First-principles data

Ge1 Si4 Sn1 (space group I-4m2, no. 119), V_{Si}^0 center (next to 2 Ge and 2 Si), 30-atom supercell, referenced to the pure elements by PET-MAD-S 1.6 (machine-learned potential) -> formation energy 3.3 eV
HfPd2Ag (space group P4/mmm), Zr substituting for Hf, 1 in 8 by GGA-PBEsol -> substitution energy 0.1 eV
Ni2 O7 Sc2 (space group Fd-3m, no. 227), Pt_{Ni} center, on 1 of 8 sublattice sites by N12 (remark: doubtful: it includes the strain energy of another functional's geometry) -> substitution energy 0.3 eV
Ga1 In3 O8 Pb2 (space group R-3m, no. 166) by HSE -> volume 14 Å³/atom
Si4 Ta3 Ti3 (space group C2, no. 5), Sb_{Si} center (site 3 of 3), on 1 of 12 sublattice sites by r2SCAN+SOC (remark: doubtful: it includes the strain energy of another functional's geometry) -> substitution energy 2.1 eV
Ca1 Cu2 Ge1 Se4 (100) surface (space group I-42m, no. 121), t_film = 6.1 Å by HSE -> mean distance to the nearest neighbour 2.425 Å, distance between the film's outermost nuclei 5.725 Å, shortest distance between two atoms 2.357 Å
In11 Sr3 (space group C2/m, no. 12), K_{Sr} center (12-fold site), on 1 of 6 sublattice sites by rMS-RPBEl (remark: doubtful: it includes the strain energy of another functional's geometry) -> substitution energy 1.1 eV
Cd2 S2 Te1 Zn1 (010) surface (space group Cm, no. 8), t_film = 4.1 Å by GGA-PBEsol -> surface energy 0.3 J/m2
O1 Se1 Zn2 (space group I-42d, no. 122), S_{Se} center, on 1 of 8 sublattice sites by PET-OMat-S+D3(BJ) (machine-learned potential) -> substitution energy -0.5 eV
YAP (YAlO3), Sn_{Al} center, on 1 of 8 sublattice sites by r²SCAN -> net spin moment of the cell 1 μB, largest spin moment on one atom 0.242 μB
Cd2 Hg1 S3 (100) surface (space group Cmc21, no. 36), t_film = 12.4 Å by N12 -> ionization potential 5.7 eV
Cd7 Mg1 O8 (space group P3m1, no. 156) by HSE -> computed widest gap near the Fermi level 1.460 eV, computed gap between filled and empty levels 1.460 eV
F4 Mg1 O4 V3 (space group Pm, no. 6), v_{V}^0 center (next to 6 O), 24-atom simulation cell by MS-B86bl -> net spin moment of the cell 5 μB, largest spin moment on one atom 1.503 μB
Mo1 N1 Ta1 (101) surface (space group P4/nmm, no. 129), t_film = 11.4 Å by r²SCAN -> work function 4.7 eV
Hf4 Ru5 Y1 (101) surface (space group P4/mmm, no. 123), t_film = 12.7 Å by HSE (remark: doubtful: it includes the strain energy of another functional's geometry) -> surface energy 2.7 J/m2
Co2 La1 Zn5, thin (010)-oriented layer, roughly 7 angstroms thick, using the ordered phase's crystallographic axes by vdW-DF-cx -> computed band gap 0.0 eV
Mg5 S1 Se5 Sr1 (space group Cm, no. 8) by r²SCAN -> hole mass (harmonic mean over directions) 0.479 m_e, energy of mixing from SrMg5Se6 and SrMg5S6 in the C2/m structure 6.697 meV/atom
Pt1 Ru1 Sc1 Sn1 (100) surface (space group I-4m2, no. 119), t_film = 4.3 Å by HISS -> density of states within about 0.2 eV of the Fermi level 0.243 states/eV per atom
Ga1 Ru2 V2 (001) surface (space group Cmcm, no. 63), t_film = 8.3 Å by HSE -> computed band gap 0.0 eV
Ba3 Mn1 O6 Sb2 (10-10) surface (space group P-3m1, no. 164), t_film = 15.0 Å by r²SCAN (remark: doubtful: this method may have relaxed the cell to another structure than the given one) -> largest spin moment on one atom 4.282 μB
O3 Pb1 Sn1 (space group R-3, no. 148) by r2SCAN+rVV10 -> computed widest gap near the Fermi level 3.413 eV, computed gap between filled and empty levels 3.413 eV [lab value: O3 Pb1 Sn1 (Fd-3m): band gap 2.8 eV (powder, UV-vis diffuse reflectance)]
InAl2N3 (space group Imm2), (010) surface, 14.6 Å film by HSE -> electron affinity 3.8 eV
GeSi13 (space group Cm), P substituting for Si (site 7 of 7), 1 in 65 by r²SCAN -> lattice constant a 6.675 Å, lattice constant b 27.01 Å, lattice constant c 3.849 Å, mean distance from the doped site to its 4 nearest neighbours 2.365 Å, change in volume per atom -0.352 %
Mg2 Pd3 Si1 (space group R-3m, no. 166), Bi_{Si} center, on 1 of 4 sublattice sites by r²SCAN -> lattice constant a 5.455 Å, lattice constant c 11.70 Å, mean distance from the doped site to its 6 nearest neighbours 2.702 Å, change in volume per atom 4.907 %
Ni3In (space group Pm-3m), Be substituting for Ni, 1 in 24 by r²SCAN -> density of states within about 0.4 eV of the Fermi level 0.743 states/eV per atom, spin polarisation near the Fermi level -44.41 %, net spin moment of the cell 5.56 μB, largest spin moment on one atom 0.389 μB
pyrite-type PbO2, Ir_{Pb} center, on 1 of 8 sublattice sites by PBE0 (remark: doubtful: the moment doesn't fit the electron count, so bands are partly filled on this k-mesh) -> computed gap between filled and empty levels 0.000 eV, net spin moment of the cell 1.25 μB, largest spin moment on one atom 0.790 μB
Br1 Cl2 Li1 Mg1 (space group P21/m, no. 11) by r2SCAN+rVV10 -> hole mass (harmonic mean over directions) 1.398 m_e
Au4 Si3 Sr2 Zn1 (space group P-4m2, no. 115), Si_{Au}^0 center (site 1 of 3), 30-atom supercell, referenced to the pure elements by PET-OMat-S (machine-learned potential) -> formation energy 0.6 eV
As4 In5 N1 (space group Imm2, no. 44), Fe_{In} center (next to 2 N), on 1 of 15 sublattice sites by r2SCAN+rVV10 -> density of states within about 0.4 eV of the Fermi level 0.094 states/eV per atom, spin polarisation near the Fermi level -39.70 %, net spin moment of the cell 4.942 μB, largest spin moment on one atom 3.623 μB
InGaAl3P5 (space group Imm2), (100) surface, 3.9 Å film by r²SCAN -> ionization potential 5.8 eV
Hf5Rh4Zn (space group P4/mmm), (110) surface, 9.3 Å film by HISS -> computed band gap 0.0 eV
Cu2 Hg1 Se4 Sn1 (space group Amm2, no. 38) by r²SCAN -> volume 25 Å³/atom [lab value: Cu2 Hg1 Se4 Sn1 (I-42m): volume 24.25 Å³/atom (diffraction)]